PET-OMAD-S (machine-learned potential) gives MgPdAu6 (I4/mmm, #139) an average volume per atom of 16.5 Å3/atom. PET-OMat-S (machine-learned potential) predicts that Hf2PtPdGe2 (Cm) has an average volume per atom of 19.5 Å3/atom. PBEsol gives ScInAl2N4 (C2/m, #12) an average volume per atom of 10.1 Å3/atom. PET-OMat-S (machine-learned potential) gives Fe5Pt4Ni (Pmmm, #47) an average volume per atom of 12.9 Å3/atom. r2SCAN+rVV10+SOC predicts that Nb2Pt2Ag5Pd3 (Cm) has an average volume per atom of 16.0 Å3/atom. rVV10 predicts that BiSb5Se6Te3 (Cm, #8) has an average volume per atom of 30.4 Å3/atom. HSE06 gives InAl3As2Sb2 (R3m, #160) an average volume per atom of 27.5 Å3/atom. HSE06 predicts that RuZnCd5 (Immm, #71) has an average volume per atom of 20.0 Å3/atom. r2SCAN+D4 gives Sr8Ag (I4/mmm) an average volume per atom of 48.8 Å3/atom. PBEsol predicts that Co2Ni2IrAl5 (C2/m, #12) has an average volume per atom of 12.0 Å3/atom. r2SCAN gives BaFe2P2O8 (R-3) an average volume per atom of 12.2 Å3/atom. PET-MAD-S 1.6 (machine-learned potential) gives Hg5SeTe4 (I-4, #82) an average volume per atom of 34.3 Å3/atom. r2SCAN gives RhZn2Ga (P63/mmc) an average volume per atom of 15.1 Å3/atom. HSE06 predicts that SrLiSn (P-6m2) has an average volume per atom of 28.4 Å3/atom. rigid-ion Morse (force field) predicts that BaSrO2 (P-6m2, #187) has an average volume per atom of 18.9 Å3/atom. HSE06 gives Ti2Ni12AlGa (I4/mmm) an average volume per atom of 11.2 Å3/atom. SevenNet-l3i5 (machine-learned potential) predicts that Ir8Pt (I4/mmm, #139) has an average volume per atom of 14.7 Å3/atom. HSE06 gives Sc8C2Bi3Pb (Amm2, #38) an average volume per atom of 21.7 Å3/atom. r2SCAN+rVV10 predicts that Mg2NiO3 (P-3m1, #164) has an average volume per atom of 9.1 Å3/atom. r2SCAN gives Zr4NbPd3 (P4/mmm) an average volume per atom of 18.9 Å3/atom. HISS gives In8Bi4SeS3 (C222, #21) an average volume per atom of 26.5 Å3/atom. Experimentally, LaOCl (P4/nmm) has a volume of 19.46 Å³/atom (diffraction). PET-OMat-S (machine-learned potential) gives LaOCl (P4/nmm, #129) an average volume per atom of 19.9 Å3/atom. PET-OMAD-S (machine-learned potential) gives Mg2MoWSe8 (P2, #3) an average volume per atom of 23.0 Å3/atom. PBEsol predicts that Ag5Pd3 (C2/m) has an average volume per atom of 15.8 Å3/atom.